{"compound": "LaIrGa", "space_group": "P-62m", "method": "r²SCAN", "minimum Ir–Ga interatomic distance [Å]": 2.67, "minimum La–Ir interatomic distance [Å]": 3.01}
{"compound": "MoPd12Zn3", "space_group": "P4/mmm", "method": "r²SCAN", "ħω_p [eV]": 3.36, "root-mean-square Fermi velocity [×10⁵ m/s]": 2.98, "λ × ρ0 [×10⁻¹⁶ Ω m²]": 16.0, "minimum plasma energy ħω_p [eV]": 1.94, "ħω_p (max) [eV]": 3.88, "ρ × λ (best axis) [×10⁻¹⁶ Ω m²]": 12.7}
{"compound": "Au5Bi6", "space_group": "C2/m", "method": "r2SCAN+rVV10", "ħω_p [eV]": 5.19, "root-mean-square Fermi velocity [×10⁵ m/s]": 8.06, "λ × ρ0 [×10⁻¹⁶ Ω m²]": 15.8, "minimum plasma energy ħω_p [eV]": 4.64, "ħω_p (max) [eV]": 5.48, "ρ × λ (best axis) [×10⁻¹⁶ Ω m²]": 14.1}
{"compound": "beta-NaFeO2-type LiInSe2", "method": "HSE", "calculated min. direct gap [eV]": 2.66, "calculated band gap with SOC [eV]": 2.52, "calculated direct band gap with SOC [eV]": 2.52, "expt.": "band gap 2.8 eV (295 K, optical absorption), band gap 2.83 eV (298 K)"}